ordered InP0.75Sb0.25 (space group Cm) by GGA-PBE -> average volume per atom 29 Å^3/atom
ordered SnSe0.5Te0.5 (space group R-3m) by GGA-PBEsol -> average volume per atom 29 Å^3/atom
Co3Fe (space group C2/m), +2.4% biaxial strain in the (001) plane by MEAM (force field) -> average volume per atom 12 Å^3/atom
TiIrO4 (space group Cmmm), +1.5% uniaxial strain along [001] by MACE-MPA-0 (machine-learned potential) -> average volume per atom 11 Å^3/atom
PtIrO4 (space group P-3m1), (0001) biaxial strain, ε = -1.6% by r²SCAN+rVV10 -> average volume per atom 11 Å^3/atom
Sn2HfGeO8 (space group Pmmm), (100) biaxial strain, ε = -0.8% by GGA-PBEsol -> average volume per atom 12 Å^3/atom
monoclinic HfO2 (space group P21/c), (010) biaxial strain, ε = -4.5% by PET-MAD-S 1.6 (machine-learned potential) -> average volume per atom 11 Å^3/atom; vs observed: unstrained HfO2 (P21/c): volume 11.53 Å³/atom (diffraction)
TiO2 (space group Pnma) by GGA-PBE -> average volume per atom 17 Å^3/atom; vs observed: TiO2 (P42/mnm): volume 10.38 Å³/atom (diffraction)
tetragonal TiH2, (110) biaxial strain, ε = -0.5% by PET-OMat-S (machine-learned potential) -> average volume per atom 7 Å^3/atom; vs observed: unstrained TiH2 (I4/mmm): volume 7.25 Å³/atom (diffraction)
Ge2CO6 (space group C222), at 2.5 gigapascals by r²SCAN -> average volume per atom 13 Å^3/atom
Zn2CdTe3 (space group Cm), Cm ordering, 44% unlike pairs by PET-OMat-S (machine-learned potential) -> average volume per atom 32 Å^3/atom
C54 TiSi2 (space group Fddd), +1.5% uniaxial strain along [010] by GGA-PBEsol -> average volume per atom 14 Å^3/atom; vs observed: unstrained TiSi2 (Fddd): volume 14.14 Å³/atom (diffraction)
L12 AgPt3 (space group Pm-3m) by AM05 -> average volume per atom 15 Å^3/atom; vs observed: volume 14.83 Å³/atom (diffraction)
Pb2OFCl (space group Cmme), (001) biaxial strain, ε = +0.8% by MACE-MPA-0 (machine-learned potential) -> average volume per atom 23 Å^3/atom; vs observed: unstrained Pb2OFCl (Cmme): volume 20.61 Å³/atom (diffraction)
tetragonal TiBaO3, (110) biaxial strain, ε = +2% by BLYP (remark: doubtful: it relaxed to a cell whose proportions differ from the given one's by over 8%) -> average volume per atom 15 Å^3/atom; vs observed: unstrained TiBaO3 (P4mm): volume 12.86 Å³/atom (diffraction)
ordered Mg0.5Zn0.5O (space group P3m1) by rigid-ion Morse (force field) -> average volume per atom 12 Å^3/atom
Pr2TiCoO6 (space group Fm-3m) by SevenNet-l3i5 (machine-learned potential) -> average volume per atom 12 Å^3/atom
InKSe2 (space group P-4m2) by optB88-vdW -> average volume per atom 36 Å^3/atom; vs observed: InKSe2 (C2/c): volume 31.17 Å³/atom (diffraction)
PdNi (space group P-3m1), -0.5% uniaxial deformation along [11-20] by CHGNet 0.3.0 (machine-learned potential) -> average volume per atom 13 Å^3/atom
TiMgO3 (space group I4/mcm) by GGA-PBE -> average volume per atom 11 Å^3/atom; vs observed: TiMgO3 (R-3): volume 10.26 Å³/atom (diffraction)
Ti2N2O (space group Cmc21), (010) biaxial strain, ε = -1.5% by GGA-PBEsol -> average volume per atom 16 Å^3/atom
FePdNi (space group Imm2), -1% uniaxial strain along [010] by GGA-PBEsol -> average volume per atom 12 Å^3/atom
vacancy-ordered double perovskite Rb2TeCl6 by PET-OMat-S (machine-learned potential) -> average volume per atom 33 Å^3/atom; vs observed: volume 29.77 Å³/atom (diffraction)
Hg6SSe5 (space group P3m1) by Stillinger-Weber (force field) -> average volume per atom 28 Å^3/atom